r²SCAN+rVV10 predicts that RbY2Te3 [No. 194] (remark: the magnetic order is undecided) has a magnetic moment of 0.06 Bohr magnetons per atom.
r²SCAN+rVV10 predicts that InZrTe [No. 129] has a magnetic moment of 0.00 Bohr magnetons per atom.
r²SCAN+rVV10 gives In2Ge2O7 [No. 14] a magnetic moment of 0.00 Bohr magnetons per atom.
r²SCAN predicts that M-type GdTaO4 [C2/c] has a magnetic moment of 0.00 Bohr magnetons per atom. Experiment gives GdTaO4 (C2/c) a saturation moment per atom of 1.147 μB (powder, saturating magnetisation at 2 K and 9 T).
r²SCAN gives TiTa2N2 [No. 166] a magnetic moment of 0.00 Bohr magnetons per atom.
r²SCAN+rVV10 predicts that Ag8Hg3Sn4TcTe8Se8 [No. 5] has a magnetic moment of 0.00 Bohr magnetons per atom.
r²SCAN gives UZrC2 [I41/amd] a magnetic moment of 0.00 Bohr magnetons per atom.
r²SCAN predicts that Pt3Ga2Si4 [No. 44] has a magnetic moment of 0.00 Bohr magnetons per atom.